Heusler MnCo2Si [Fm-3m, #225], substitutional aluminum on the cobalt site (Al_Co), 1/16 substitution by DFT-HSE06 → DOS within ~0.4 eV of E_F 0.183 states/eV per atom, degree of spin polarisation around E_F 63.28 %, total magnetic moment per cell 44 μ_B, maximum local spin moment 3.595 μ_B
Ni7Al3 [C2/m, #12], neutral aluminum-on-nickel antisite defect (Al_Ni) (site 2 of 4), Ni-rich environment, 30 atoms per supercell by DFT-HSE06 (remark: doubtful: it includes the strain energy of another functional's geometry) → defect formation energy 1.3 eV
Hf2Zr2N3(001) surface [C2/m, #12], 10.8 Å thick film by r²SCAN+D3(BJ)-ATM → DOS within ~0.2 eV of E_F 0.428 states/eV per atom
SrMgNiGa [R3m], neutral Ga-on-Ni antisite, 32-atom cell, from the pure elements by MACE-MPA-0 (machine-learned potential) → defect formation energy -0.3 eV
Rb2CuAuCl6 [I4/mmm, #139], neutral chlorine-on-gold antisite defect (Cl_Au), periodic cell with 40 atoms by DFT-HSE06 → total magnetic moment per cell 0.000 μ_B
BaSrScTiO6 [F-43m, #216] by AM05 → V/N 13 Å3/atom
ZrTi2Pt9 [P4/mmm, #123], substitutional tantalum on the titanium site (Ta_Ti), 1/4 substitution by DFT-PBEsol (remark: doubtful: the average over energy may be far from the value at the Fermi level itself, and can even change the other way) → DOS within ~0.4 eV of E_F 0.781 states/eV per atom
Ba3NiO4 [R-3c, #167], substitutional selenium on the nickel site (Se_Ni), 1/4 substitution by PBEsol+DMFT → max. long-lived d moment (PM state) 1.892 μ_B, largest instantaneous d-shell moment m_inst 1.934 μ_B
WMo3S4Te4 [Cm, #8], neutral tungsten-on-tellurium antisite defect (W_Te) (site 1 of 4), 24-atom supercell, referenced to the pure elements by r²SCAN+rVV10 → defect formation energy 4.6 eV
Hf5TaC6(010) surface [C2/m, #12], 9.7 Å thick film by HSEsol → E_vac − E_F 3.2 eV
MgAg5Ga6 [C2/m], (010) surface, 8.8 Å film by r²SCAN+D3(BJ)-ATM → surface energy 0.9 J m⁻²
Ni3Fe [R-3m], (11-20) surface, 6.2 Å film by HSE12s (remark: doubtful: the run may have ended in a false, metastable or unconverged electronic or spin state) → net spin moment 1.5 μB per atom
Cd4Hg3Se3Te4 [Cm, #8], neutral tellurium-site vacancy (V_Te) (site 1 of 4), periodic cell with 42 atoms by DFT-HSE06 → calculated widest DOS gap near the Fermi level E_F 0.624 eV, calculated E_LUMO − E_HOMO 0.624 eV
In2TeSe [P-3m1, #164] by PBEsol+D3 → calculated E_LUMO − E_HOMO 0.144 eV
Sr5AgO6 [C2/m], neutral Sr interstitial, 36-atom cell by GAM (remark: doubtful: a label or description may not fit the structure that was computed) → DOS within ~0.4 eV of E_F 0.307 states/eV per atom
chalcopyrite CuInS2 [I-42d, #122], substitutional arsenic on the copper site (As_Cu), 1/8 substitution by DFT-HSE06 (remark: doubtful: it includes the strain energy of another functional's geometry) → substitutional energy 3.0 eV
ScIn2Al3N6 [Cm, #8], substitutional cadmium on the aluminum site (Cd_Al) (site 2 of 3), 1/9 substitution by SOGGA11 → calculated widest DOS gap near the Fermi level E_F 1.562 eV, calculated E_LUMO − E_HOMO 0.000 eV
AgInSTe [Cc], (010) surface, 13.0 Å film by MS1 → electron affinity (EA) 4.3 eV
Ga5AlAs2Sb4 [Pmm2, #25], neutral gallium-site vacancy (V_Ga) (site 3 of 5), 24-atom supercell, referenced to the pure elements by r²SCAN+D3(BJ) → defect formation energy 2.8 eV
Mg2CeSi2 [P4/mmm] by SOGGA → V/N 20 Å3/atom; vs experimental value: volume 20.83 Å³/atom (diffraction)
roterbärite (CuPdBiSe3), (010) surface plane, 7.9 Å thick film by DFT-r2SCAN → E_vac − E_VBM 5.3 eV
GeSbTe3 [R3m, #160] by DFT-r2SCAN (remark: doubtful: it includes the strain energy of another functional's geometry) → ΔE_f -0.1 eV per atom
rock-salt CrN, substitutional platinum on the chromium site (Pt_Cr), 1/16 substitution by MACE-MPA-0 (machine-learned potential) (remark: not the ground state) → substitutional energy 3.5 eV
BaSr4Ca8(100) surface [C2/m, #12], 6.3 Å thick film by DFT (LDA) (remark: doubtful: it includes the strain energy of another functional's geometry) → surface energy 0.8 J m⁻²
Ba4SbI5(010) surface [C2/m, #12], 10.1 Å thick film by optPBE-vdW → E_vac − E_VBM 3.9 eV
Ca4CoNi3O4 [Fmmm, #69] by MACE-MPA-0 (machine-learned potential) → compression modulus 82 GPa
MnAlGe [Pnma, #62] by DFT-PBEsol → V/N 13 Å3/atom; vs experimental value: MnAlGe (P4/nmm): volume 15.15 Å³/atom (diffraction)
TaTi2Fe [Ama2, #40] by DFT-HSE06 → ΔE_f 0.3 eV per atom
TiCoNi4Al4 [P1, #1], neutral titanium-on-aluminum antisite defect (Ti_Al) (next to 2 Co and 6 Ni), periodic cell with 30 atoms by DFT-r2SCAN → DOS within ~0.4 eV of E_F 0.535 states/eV per atom
GdFe2B2(101) surface [I4/mmm, #139], 6.7 Å thick film by rev-vdW-DF2+U+SOC → calculated bandgap 0.0 eV
Ni5Cu3In4 [P2/m], Ge substituting for In (next to 3 Cu and 7 Ni), 1 in 8 by r²SCAN-L → substitutional energy -0.6 eV
Ca3Pd4Bi2(001) surface [C2/m, #12], 8.9 Å thick film by DFT-HSE06 (remark: doubtful: it includes the strain energy of another functional's geometry) → surface energy 0.7 J m⁻²